Q: What does DFT-LDA give for CuAlTe2 (space group P3m1) (-1% biaxial strain in the (0001) plane)?
A: The mean atomic volume is 26 A^3/atom.

Task: estimate the DFT (PBE) result for Cd1 F3 Rb1 (space group Pm-3m) ((110) biaxial strain, ε = -2.25%).
Answer: mean atomic volume 18 A^3/atom

Q: What does MACE-MPA-0 (machine-learned potential) give for Al1 Hf1 N3 Zr1 (space group P3m1)?
A: The ΔE_f is -1.5 eV per atom.

Task: estimate the PW91 result for GaSi2 (space group P-3m1).
Answer: mean carrier speed at the Fermi energy 11.99 10⁵ m/s

Q: What does r2SCAN meta-GGA give for α-quartz SiO2 (space group P3_221) (+1% biaxial (0001) strain at constant perpendicular cell length)?
A: The strain-induced change in total energy is 0.330 meV atom⁻¹ and the mean in-plane stress σ_∥ (positive = tensile) is 0.891 GPa.

Q: What does PBE+U give for Co1 Mn2 O6 Sr1 (space group C2/m)?
A: The maximum local spin moment is 3.660 μ_B.

Task: estimate the PET-OMAD-S (machine-learned potential) result for a sheet of NbTe2 (remark: without LO-TO splitting).
Answer: ω_max(Γ) 254 1/cm

Q: What does DFT (PBEsol) give for As4 Cd1 Zn5 (space group P-42m)?
A: The mean atomic volume is 21 A^3/atom.

In the lab, unstrained Ca1 Cl2 (Pnnm) shows a band gap of 10.5 eV (single crystal, XPS and quantum yield).
Q: What does AM05 give for Ca1 Cl2 (space group Fm-3m) ((001) biaxial strain, ε = +1%)?
A: The theoretical direct band gap is 4.791 eV.

Task: estimate the DFT (PBE) result for a 2D sheet of Mo1 S4 W1 (uniaxially strained in-plane by +0.75%, normal to a shortest lattice vector).
Answer: ionization energy 5.8 eV

Task: estimate the PET-OMat-S (machine-learned potential) result for Cd3 Mg2 S4 Se1 (space group Imm2).
Answer: bulk elastic modulus 69 GPa

In the lab, Sr2Nb2O7 (Cmc21) shows a volume of 13.58 Å³/atom (diffraction).
Q: What does SevenNet-l3i5 (machine-learned potential) give for layered perovskite Sr2Nb2O7 (space group Cmc2_1)?
A: The mean atomic volume is 14 A^3/atom.

Measurements on Pb2CO3Br2 (phase not stated) at ambient pressure find a density of 6.55 g/cm³ (single crystal, 288 K, synthetic tetragonal crystals, specific gravity). Measurements on Pb2CO3Br2 (phosgenite type, P4/mbm) at ambient pressure find a = 8.36, c = 9.08 Å.
Task: estimate the r2SCAN meta-GGA result for phosgenite-type Pb2CO3Br2 (pressurized to 5 GPa).
Answer: unit-cell parameter a 8.114 angstrom, c 8.891 angstrom, volumetric mass density 7.197 g cm⁻³, mean NN distance 1.999 angstrom, shortest Br nearest-neighbour distance 3.061 angstrom and distance from bromine to the furthest atom in its first coordination sphere 3.898 angstrom

Task: estimate the DFT (PBEsol) result for Re1 W3 (space group Pm-3n) ((001) biaxial strain, ε = -1.5%).
Answer: DOS within ~0.2 eV of E_F 0.809 states/eV per atom, strain-induced change in total energy 15.78 meV atom⁻¹ and mean in-plane stress σ_∥ (positive = tensile) -11.23 GPa

Task: estimate the DFT (PBEsol) result for Hf1 K2 Mg1 O4 (space group C2/m) (+2% uniaxial deformation along [001], cell otherwise fixed) (remark: doubtful).
Answer: hole effective mass (harmonic mean over directions) 2.012 m0

Task: estimate the r2SCAN meta-GGA result for Pt1 Si1 (space group P2_13).
Answer: DOS within ~0.2 eV of E_F 0.176 states/eV per atom